| Formula | Symmetry | System | Theory | Result | experiment |
|---|---|---|---|---|---|
| Nb1 Ta2 V4 W2 | C2/m | in the unit cell of Ta₂NbW₂Mo₄ | PBEsol | density of states within about 0.2 eV of the Fermi level 1.356 states/eV per atom | - |
| Au1 In1 S2 | Pna2₁ | - | RS-DDH | onset of strong absorption (10 per μm) 3.178 eV; reflectance at 589 nm 21.76 %; refractive index at 589 nm 2.748; extinction coefficient at 589 nm 0.000; refractive index at 193 nm 2.411; extinction coefficient at 193 nm 1.625 | - |
| As1 Ga1 In5 Sb5 | P3m1 | (0001) plane strained biaxially by +0.75% | PBEsol | energy relative to the unstrained cell 1.041 meV/atom; mean in-plane stress, positive in tension 0.682 GPa | - |
| Ba1 O5 Sr4 | I4/m | - | MACE-MPA-0 (machine-learned potential) | elastic constant C44 48.25 GPa; Poisson's ratio (Hill average) 0.242; longitudinal speed of sound in a polycrystal 5.398 km/s; transverse speed of sound in a polycrystal 3.150 km/s; elastic Debye temperature 393.9 K | - |
| Sr2PtCoSi2 | P-4m2 | - | LDA | theoretical band gap 0.0 eV | - |
| B2 Co1 Pd1 | Pmc2₁ | - | LDA | theoretical band gap 0.0 eV | - |
| Au2 Co2 Ga1 Sb1 | P6̄m2 | - | PBEsol+DMFT | largest lasting moment of a d shell in the paramagnet 0.367 μB; largest instantaneous moment of a d shell 1.417 μB; mass enhancement of the quasiparticles 1.549 | - |
| Nb1 Ru3 Sn2 V1 | R3m | - | PBEsol | theoretical band gap 0.0 eV | - |
| Mn4 Ta5 W1 | P4/mmm | - | HSE06 | density of states within about 0.2 eV of the Fermi level 0.348 states/eV per atom | - |
| Ge2 Ni4 Si2 Zr3 | Immm | (010) plane strained biaxially by +1% | HSE06 | volume 15 Å³ per atom | - |
| C₈H₇BrO₂ | P1̄ | 6 GPa | rVV10 | volume 8 Å³ per atom | C8H7BrO2 (P-1) at ambient pressure: volume 10.70 Å³/atom (173 K, diffraction) |
| Al1 Cr3 Pt12 | P4/mmm | - | PBEsol+SOC | density of states within about 0.4 eV of the Fermi level 0.961 states/eV per atom; largest spin moment on one atom 2.644 μB; largest orbital moment on one atom, in size 0.149 μB | - |
| Cr1 P1 Ti1 | P6̄2m | (0001) plane strained biaxially by +2.4% | MS-B86bl | density of states within about 0.2 eV of the Fermi level 0.490 states/eV per atom; energy relative to the unstrained cell 17.64 meV/atom; mean in-plane stress, positive in tension 9.345 GPa | - |
| TlLuTe2 | P63/mmc | - | HSE06 | volume 34 Å³ per atom | - |
| Co3 Mn1 Sc2 | Cmmm | - | PBEsol | energy of formation -0.2 eV per atom | - |
| Ag1 Ti2 | Cmcm | - | vdW-DF-cx | density of states within about 0.4 eV of the Fermi level 1.366 states/eV per atom; spin polarisation near the Fermi level 0.34 %; largest spin moment on one atom 0.059 μB | - |